First-principles data

tetragonal NiV(110) surface (space group P4/mmm, No. 123), d$_{slab}$ = 10.6 Å by MS-B86bl → electron work function 4.20 eV
tetragonal Al$_{2}$CoPt (space group P4/mmm, No. 123) by DFT-LDA → volume 12.6 Å3/atom
RuCo2Al3 (space group P4/mmm), neutral Ru vacancy, 24-atom cell by HSE06 hybrid DFT → density of electronic states g(E) within roughly 0.4 eV on either side of the Fermi level 0.169 states/eV per atom
Zn2ZrGe2 (space group Cmcm), (001) surface, 9.5 Å film by r2SCAN meta-GGA → ⟨d$_{NN}$⟩ 2.628 angstrom, slab thickness between the outermost nuclei 8.055 angstrom, minimum distance between any two atoms 2.498 angstrom
monoclinic Au$_{2}$Cu$_{5}$Pd$_{4}$(100) surface (space group C2/m, No. 12), d$_{slab}$ = 12.8 Å by HSE03 → computed E$_{g}$ 0.00 eV
tetragonal As$_{5}$BGa$_{2}$In$_{2}$ (space group I-4m2, No. 119) by r2SCAN+D3(BJ) → volume 22.6 Å3/atom
tetragonal Al$_{8}$PdTi$_{2}$ (space group P4/mmm, No. 123) by HSEsol → density of electronic states g(E) within roughly 0.4 eV on either side of the Fermi level 0.368 states/eV per atom
C2NH8Br (space group P21/m), Se substituting for Br, 1 in 4 by HSE06+D3 → computed maximum bandgap in the neighbourhood of the Fermi energy 3.398 eV, computed highest occupied to lowest unoccupied eigenvalue gap 1.722 eV, total spin magnetic moment of the cell 1 μ_B, maximum atom-resolved spin moment 0.527 μ_B
monoclinic Al$_{4}$As$_{5}$In$_{4}$Sb$_{3}$ (space group Cm, No. 8), neutral Al-on-As antisite (Al$_\text{As}$) (site 3 of 5), relative to the pure elements, supercell of 32 atoms by AM05 (remark: doubtful: it includes the strain energy of another functional's geometry) → energy of formation 1.88 eV
tetragonal Au$_{3}$Hf$_{2}$ (space group P4/nmm, No. 129) by r2SCAN meta-GGA → unit-cell parameter a 3.526 angstrom, c-axis lattice parameter 15.05 angstrom, mass density 16.82 g/cm3, ⟨d$_{NN}$⟩ 2.874 angstrom, minimum distance between any two atoms 2.869 angstrom
monoclinic BiTi$_{3}$ (space group C2/c, No. 15) by r2SCAN meta-GGA → density of electronic states g(E) within roughly 0.4 eV on either side of the Fermi level 0.990 states/eV per atom
chalcopyrite MgSiAs2 (space group I-42d), Pb substituting for Mg, 1 in 10 by DFT-LDA → computed maximum bandgap in the neighbourhood of the Fermi energy 0.513 eV, computed highest occupied to lowest unoccupied eigenvalue gap 0.416 eV [experiment: undoped MgSiAs2 (I-42d): band gap = 1.83 eV]
In4Se3S (space group Pmm2), neutral Li interstitial, 32-atom cell by rev-vdW-DF2 → computed maximum bandgap in the neighbourhood of the Fermi energy 0.378 eV, computed highest occupied to lowest unoccupied eigenvalue gap 0.000 eV
monoclinic CaO$_{4}$Y (space group Cm, No. 8), P substituting for O (P$_\text{O}$) (site 2 of 4), 6.25% P-doped by HSE12s → density of electronic states g(E) within roughly 0.4 eV on either side of the Fermi level 0.214 states/eV per atom
monoclinic AsCsH (space group C2/m, No. 12) by PET-OMAD-S (machine-learned potential) → volume 28.1 Å3/atom
orthorhombic Pd$_{7}$PtSn (space group Fmm2, No. 42) by SevenNet-l3i5 (machine-learned potential) → K$_{0}$ 165 GPa
tetragonal CrV$_{7}$(100) surface (space group I4/mmm, No. 139), d$_{slab}$ = 4.2 Å by DFT (PBEsol) → electron work function 4.72 eV
tetragonal Ag$_{2}$Gd (space group I4/mmm, No. 139) by DFT (PBEsol) → volume 21.0 Å3/atom [experiment: volume = 21.84 Å³/atom (diffraction)]
orthorhombic Ga$_{2}$NiY (space group Cmcm, No. 63) by PET-OMat-S (machine-learned potential) → volume 17.4 Å3/atom [experiment: volume = 17.18 Å³/atom (diffraction)]
MoAl4 (space group Cm), Bi substituting for Al (site 1 of 7), 8.33% Bi by rev-vdW-DF2 → density of electronic states g(E) within roughly 0.4 eV on either side of the Fermi level 0.327 states/eV per atom
Ca3Ag2Zn7 (space group C2/m), neutral Ca-on-Ag antisite, 36-atom cell by DFT (PBEsol) → density of electronic states g(E) within roughly 0.4 eV on either side of the Fermi level 0.456 states/eV per atom
hexagonal Co$_{5}$Cu$_{2}$Ru (space group P-6m2, No. 187), Mn substituting for Co (Mn$_\text{Co}$) (site 2 of 3), 5% Mn-doped by r2SCAN meta-GGA → density of electronic states g(E) within roughly 0.4 eV on either side of the Fermi level 0.786 states/eV per atom, spin polarisation of the electronic states near the Fermi level -46.05 %, total spin magnetic moment of the cell 39.57 μ_B, maximum atom-resolved spin moment 3.344 μ_B
tetragonal Ag$_{2}$NbPd$_{9}$ (space group P4/mmm, No. 123), neutral Pd-on-Ag antisite (Pd$_\text{Ag}$), relative to the pure elements, supercell of 24 atoms by TM (remark: doubtful: it includes the strain energy of another functional's geometry) → energy of formation -0.01 eV
monoclinic Cd$_{3}$LiO$_{4}$Rb (space group Cm, No. 8), neutral Li-on-Cd antisite (Li$_\text{Cd}$) (site 3 of 3), relative to the pure elements, supercell of 27 atoms by SevenNet-l3i5 (machine-learned potential) → energy of formation -0.77 eV
tetragonal BaIr$_{2}$Sn$_{2}$ (space group I4/mmm, No. 139) by MS-B86bl → density of electronic states g(E) within roughly 0.4 eV on either side of the Fermi level 0.378 states/eV per atom
Zr3S3Se2Te (space group Cm), sheet, 1 layer by HSE06+D3 → cleavage energy 0.23 J/m2
tetragonal HfPd$_{4}$Zn$_{5}$(110) surface (space group P4/mmm, No. 123), d$_{slab}$ = 8.7 Å by HISS (remark: doubtful: it includes the strain energy of another functional's geometry) → surface energy per unit area 1.42 J/m2
orthorhombic As$_{3}$Ga$_{2}$In (space group Pmm2, No. 25), Al substituting for Ga (Al$_\text{Ga}$) (site 1 of 3), 1/8 substitution by TASK → computed maximum bandgap in the neighbourhood of the Fermi energy 1.128 eV, computed highest occupied to lowest unoccupied eigenvalue gap 1.128 eV
hexagonal Ba$_{3}$FeN$_{3}$ (space group P6$_{3}$/m, No. 176), Cl substituting for N (Cl$_\text{N}$), 1/12 substitution by DFT (PBEsol) → density of electronic states g(E) within roughly 0.4 eV on either side of the Fermi level 0.372 states/eV per atom, total spin magnetic moment of the cell 0.062 μ_B, maximum atom-resolved spin moment 1.925 μ_B
La2CuSbS5 (space group Ima2), Hg substituting for Sb, 1 in 4 by DFT (PBEsol) (remark: doubtful: it relaxed to a cell whose proportions differ from the given one's by over 8%) → substitution energy E$_{sub}$ 1.84 eV
Hf4ZrN4 (space group I4/m), Na substituting for Hf, 1 in 16 by r2SCAN meta-GGA → density of electronic states g(E) within roughly 0.4 eV on either side of the Fermi level 0.347 states/eV per atom
trigonal plutonium(III) hydride (space group P-3m1, No. 164) by optB86b-vdW → density of electronic states g(E) within roughly 0.4 eV on either side of the Fermi level 1.051 states/eV per atom, maximum atom-resolved spin moment 4.795 μ_B